Formula  Symmetry  System  Functional  Remark  Result  measured
B2 CsCl  -  +1% biaxial strain in (111), no Poisson relaxation  DFT (PBEsol)  -  ε_s 9.0  unstrained CsCl (Pm-3m): static permittivity 6.68 (4.2 K)
hexagonal TaB₂  -  +0.75% isotropic strain within the (0001) plane  PET-OMat-S (machine-learned potential)  -  strain-induced change in total energy 1.819 meV per atom; average in-plane stress (σ_xx + σ_yy)/2 (tensile > 0) 4.178 GPa  -
Hf4CN3  C2/m  +3% biaxial strain in the (001) plane  DFT (PBE)  -  lattice parameter a 11.03 Å; cell parameter along the b axis 3.325 Å; unit-cell parameter c 5.504 Å; theoretical density 12.84 g cm⁻³; average distance from each atom to its closest neighbor 2.267 Å; shortest center-to-vertex distance in the C coordination polyhedron 2.260 Å  -
titanium chromium aluminum carbide (Ti₃Cr₃Al₂C₄)  P3m1, No. 156  -  PET-OMat-S (machine-learned potential)  -  minimum optical phonon frequency ω_min at the Γ point (imaginary modes negative) 68.87 cm^-1  -
ordered Hf₀.₅Zr₀.₅GeO₄  I4̄, No. 82  -  DFT (PBE)  -  CBM effective mass 0.77 m₀  -
intermetallic Ni₂PtPd  C2/m, No. 12  -  EAM (force field)  -  cell volume per atom 12.8 A^3/atom  -
V3Fe2Si3  Cmcm  -  DFT (PBE)  -  cell volume per atom 12.7 A^3/atom  -
copper zinc oxide (CuZn₂O₃)  Cm, No. 8  -  vdW-DF-C09  doubtful  DOS near E_F (about ±0.4 eV) 0.506 states/eV per atom  -
intermetallic MnFe₂  P3̄m1, No. 164  -1.5% isotropic strain within the (0001) plane  MEAM (force field)  -  cell volume per atom 11.8 A^3/atom  -
Zr₂Ge₂PCl  P4mm, No. 99  -  PET-MAD-S 1.6 (machine-learned potential)  -  minimum optical phonon frequency ω_min at the Γ point (imaginary modes negative) 118.5 cm^-1  -
Hf₂AlC MAX phase  -  -  MACE-MPA-0 (machine-learned potential)  -  E_f -0.74 eV/atom  -
δ-Pd2Al3  P-3m1  -  DFT (PBE)  -  DOS near E_F (about ±0.2 eV) 0.246 states/eV per atom  -